[r²SCAN] KBaSnNbO6 (F-43m): calculated E_g = 3.81 eV
[HSE] Ag3TaS4 (Pnma): calculated E_g = 1.84 eV
[HSE06 with spin-orbit coupling] alpha-PbF2 (Pnma): calculated E_g = 5.11 eV; vs experiment: PbF2 (Fm-3m): band gap 5.84 eV (298 K, reflectance)
[DD-RSH-CAM] MgAl4S7 (F-43m): calculated E_g = 3.28 eV
[HSE] AuInO2 (R-3m): calculated E_g = 1.06 eV
[HSE06+D3] anatase (titanium dioxide): calculated E_g = 3.70 eV; vs experiment: band gap 3.2 eV (anatase)
[HSE] LiAlTi2O6 (R3): calculated E_g = 5.08 eV
[r2SCAN+U+rVV10] Cs3MnBr5 (I4/mcm): calculated E_g = 4.26 eV